Simulation summary

rhombohedral Mg2ScTaO6 (R-3) was studied in r2SCAN+rVV10, where its volume equals 10.9 A^3/atom.
Within r2SCAN+rVV10, NbTeI (Cm) is found to have a volume of 29.6 A^3/atom.
KTlNb2O6 (R3m) was studied in r²SCAN, where its volume equals 13.4 A^3/atom.
Within r²SCAN, GaP is found to have a volume of 20.2 A^3/atom. In experiments on GaP (F-43m), the volume is 20.24 Å³/atom (diffraction).
monoclinic NaNbB2O6 (Cc) was studied in r2SCAN+rVV10, where its volume equals 12.1 A^3/atom.
Within r2SCAN+rVV10, trigonal PbBiInS3 (P3m1) is found to have a volume of 25.9 A^3/atom.
Within r2SCAN+rVV10, cubic ScNi4In (F-43m) is found to have a volume of 13.2 A^3/atom.
Within r²SCAN, orthorhombic NaLi2As (Imm2) is found to have a volume of 16.8 A^3/atom.